Computed values

Within HSE06, Zn3CdAs4O14 (space group P1) is found to have a cell volume per atom of 13 Å3/atom.

tetragonal CsRbSe (space group P4/nmm) was studied in r2SCAN+rVV10, where its theoretical band gap Eg equals 2.2 eV.

orthorhombic PbHg4Te5 (space group Imm2) was studied in GW (G0W0 from r2SCAN), where its theoretical Eg^dir equals 1.055 eV.

monoclinic TlHfS2Cl (space group P21/m) was studied in LDA (remark: doubtful), where its harmonic mean of the directional hole effective masses equals 1.335 mₑ.

Within LDA, cubic Sr3AlO (space group Pm-3m) is found to have a lowest Γ-point phonon frequency excluding acoustic modes (imaginary reported as negative) of 81.36 1/cm.

TiNbRu3Al (space group Amm2) was studied in MACE-MPA-0 (machine-learned potential), where its bulk modulus equals 249 GPa.

monoclinic Ba2SnGe (space group C2) was studied in PBEsol, where its theoretical band gap Eg equals 0.0 eV.

Within HSE06, monoclinic Pb6Se2S3 (space group C2) is found to have a heat of formation of -0.4 eV per atom.

monoclinic Sc3Se2Te2 (space group C2/m) was studied in HSE06, where its cell volume per atom equals 26 Å3/atom.

monoclinic V3Zn6Al2Ga (space group C2/m) (at 2 GPa) was studied in r2SCAN, where its cell length a equals 9.346 Å, its cell length b equals 5.299 Å, its lattice constant c equals 6.553 Å, its crystallographic density Dx equals 6.846 g/cc, its average nearest-neighbour interatomic distance equals 2.642 Å and its shortest Ga–neighbor distance in the first coordination shell equals 2.637 Å.

Within PET-OMat-S (machine-learned potential), tetragonal Cu2InCoSe4 (space group I-42m) (remark: without LO-TO splitting) is found to have a top zone-centre optical mode of 252 1/cm.

Within r2SCAN+D3(BJ), SrCd2F6 (space group P-31m) is found to have a CBM effective mass of 0.55 mₑ.

Within vdW-DF-C09, tetragonal Cs2MgBr4 (space group I4/mmm) is found to have a cell volume per atom of 36 Å3/atom.

Within HSE06, tetragonal ZnO (space group P42/mmc) is found to have a cell volume per atom of 12 Å3/atom. When ZnO (P63mc) is measured, the volume is 11.80 Å³/atom (diffraction).

Within PBEsol, orthorhombic Ge4SeTe3 (space group Cmmm) is found to have a Voigt–Reuss–Hill shear modulus of 44.25 GPa, an aggregate Young's modulus Y (VRH) of 105.8 GPa, an isotropic Poisson ratio (VRH) of 0.196, a longitudinal acoustic velocity (polycrystalline average) of 4.299 km/s, a vt (polycrystal) of 2.644 km/s and an elastic Debye temperature θD of 298.4 K.

Within PBEsol, alpha-Ti (+2.4% biaxial strain in the (10-10) plane) is found to have a theoretical band gap Eg of 0.0 eV. Experiment gives unstrained Ti (P63/mmc) a band gap of 0 eV (a metal, no gap).

monoclinic MgMnCu4Si2S8 (space group Pm) was studied in PET-OMat-S (machine-learned potential), where its heat of formation equals -0.6 eV per atom.

LaTeO3F (space group P-1) (-0.5% uniaxial strain along [100]) was studied in PET-OMat-S (machine-learned potential), where its cell volume per atom equals 20 Å3/atom.

Within PBEsol, orthorhombic Cs2AuF (space group Cmcm) is found to have a cell volume per atom of 33 Å3/atom.

TaTiCrRu (space group P4mm) was studied in r2SCAN, where its heat of formation equals -0.3 eV per atom.

hexagonal AlIn2GaO6 (space group P-6m2) (on the lattice of ScIn2GaO6) was studied in PET-OMat-S (machine-learned potential), where its lowest Γ-point phonon frequency excluding acoustic modes (imaginary reported as negative) equals 80.27 1/cm.

Within r2SCAN, monoclinic YScSn2 (space group Pm) is found to have a cell volume per atom of 26 Å3/atom.

monoclinic PbGeSi (space group C2/m) (on the lattice of SnGeSi) was studied in HSE06, where its density of states within about 0.2 eV of the Fermi energy equals 0.033 states/eV per atom.

Within r2SCAN, Sc2GaP (space group R-3m) (remark: without LO-TO splitting) is found to have a top zone-centre optical mode of 336 1/cm.

zinc-blende BeSe (at 5 GPa) was studied in HSE06, where its theoretical Eg^dir equals 5.850 eV. Experiment gives BeSe (zincblende, F-43m) at ambient pressure a smallest direct gap of 5.5 eV (direct gap at zone centre).

Within v2-sregTM, tetragonal Y2ZnGa (space group P4/mmm) is found to have a theoretical band gap Eg of 0.0 eV.

Within r2SCAN, hexagonal NiCu (space group P-6m2) (on the lattice of PdCu) is found to have a density of states within about 0.2 eV of the Fermi energy of 0.942 states/eV per atom, a mean Fermi speed of 3.849 10⁵ m/s, a spin polarization near EF of -62.26 %, a largest local spin magnetic moment μ_spin of 0.692 Bohr magnetons, a Drude plasma energy ħω_p averaged over directions of 6.336 eV and an intraband plasma frequency ωp (E ∥ ab) of 6.250 eV.

monoclinic NaO2F2 (space group C2/m) was studied in vdW-DF3-opt2, where its density of states within about 0.2 eV of the Fermi energy equals 0.439 states/eV per atom.

Within HSE03, cubic spinel CdIn2O4 (-1% biaxial strain in the (110) plane) is found to have a theoretical Eg^dir of 2.413 eV.

Within AM05, m-HfO2 (at 6 GPa) is found to have a cell volume per atom of 11 Å3/atom. In the lab, HfO2 (P21/c) at ambient pressure shows a volume of 11.53 Å³/atom (diffraction).

wurtzite BP (+3% uniaxial strain along [11-20], other dimensions held) was studied in HSE06, where its theoretical Eg^dir equals 3.300 eV. In the lab, BP (F-43m) shows a smallest direct gap of 4.25 eV (film, photo- and electroreflectance).

Within MS-PBEl, orthorhombic Mo4C3Si (space group Pmm2) is found to have a density of states within about 0.2 eV of the Fermi energy of 0.339 states/eV per atom.